| Crystal | Space group | Case | measured | Functional | Remark | Static dielectric constant |
|---|---|---|---|---|---|---|
| Mg1 O2 Zn1 | R-3m, rhombohedral | - | - | GGA-PBEsol | - | 16 |
| zinc-blende ZnS | F-43m, cubic | - | static permittivity = 8.32 (cubic) | GGA-PBE | - | 9 |
| hexagonal cadmium monosulfide | - | (0001) plane strained biaxially by +1.5% | unstrained CdS (P63mc): static permittivity = 9.53 (single crystal, SAW substrate) | GGA-PBE | doubtful | 10 |
| B4 magnesium monoxide | - | under +4.5% shear between [11-20] and [1-100] | unstrained MgO (Fm-3m): static permittivity = 9.83 (low frequency) | GGA-PBEsol | - | 6 |
| zinc-blende AlP | F-43m | at 3 GPa | AlP (cubic, F-43m) at ambient pressure: static permittivity = 9.6 | RPBE+D3 | - | 10 |
| titanium(IV) oxide (TiO2) | R32, rhombohedral | using the SnO2 cell parameters | unstrained TiO2 (phase not stated): static permittivity = 85 (ceramic, 298 K) | GGA-PBE | - | 8 |
| matlockite-type SrFBr | P4/nmm, tetragonal | -3% axial strain along [110] at fixed cross-section | - | GGA-PBE | - | 9 |
| B1 strontium monoselenide | - | uniaxial strain ε = -1.2% along [001] | unstrained SrSe (Fm-3m): static permittivity = 8.5 | GGA-PBEsol | - | 11 |
| S1 Se1 Zn2 | R3m, rhombohedral | uniaxial strain ε = -1.2% along [0001] | - | GGA-PBEsol | - | 10 |
| buetschliite (K2CaC2O6) | - | uniaxial strain ε = +4.5% along [1-100] | - | GGA-PBEsol | - | 8 |
| Li2S | Fm-3m | on the lattice of Li2Se | - | GGA-PBE | - | 11 |
| aluminium orthophosphate (AlPO4) | I-4, tetragonal | (001) plane strained biaxially by +2% | unstrained AlPO4 (phase not stated): static permittivity = 3 (microwave dielectric ceramic) | GGA-PBEsol | - | 4 |
| chalcopyrite silver aluminum ditelluride | - | - | - | GGA-PBE | doubtful | 11 |
| KAgBr2 | P-3m1 | +1.5% biaxial strain in the (0001) plane, other dimensions held | - | GGA-PBEsol | - | 9 |
| Br1 Cl2 Na3 | P-6m2, hexagonal | (0001) biaxial strain, ε∥ = +3%, ε⊥ = 0 | - | GGA-PBEsol | - | 8 |
| Ba2 Hf1 O6 Ti1 | Fm-3m, cubic | - | BaHf0.5Ti0.5O3 (alloy, amorphous): static permittivity = 18 (film, at 100 kHz, as deposited at 400 C, approximate, capacitance-voltage) | GGA-PBE | - | 119 |
| C2 Ge1 Si1 | P63mc, hexagonal | - | - | GGA-PBE | - | 11 |
| magnesite (magnesium carbonate) | - | - | static permittivity = 8.1 (291 K, at 200 kHz) | GGA-PBE | - | 7 |
| TiSiC2 | P3m1 | +3% biaxial strain in the (0001) plane | - | GGA-PBEsol | - | 20 |
| InAlN2 | P3m1 | at 10 GPa | - | GGA-PBEsol | doubtful | 10 |
| wurtzite gallium monophosphide | - | +1.5% axial strain along [1-100] at fixed cross-section | unstrained GaP (cubic, F-43m): static permittivity = 11.1 | GGA-PBEsol | doubtful | 12 |
| rock-salt CsBr | Fm-3m | at 3 GPa | CsBr (CsCl structure, Pm-3m) at ambient pressure: static permittivity = 6.38 (298 K, at 1.6 kHz) | GGA-PBEsol | - | 5 |
| YAlN2 | P3m1 | - | - | GGA-PBEsol | - | 12 |
| NaSi2N3 | Cmc21 | -1.6% uniaxial strain along [010] | - | GGA-PBEsol | - | 8 |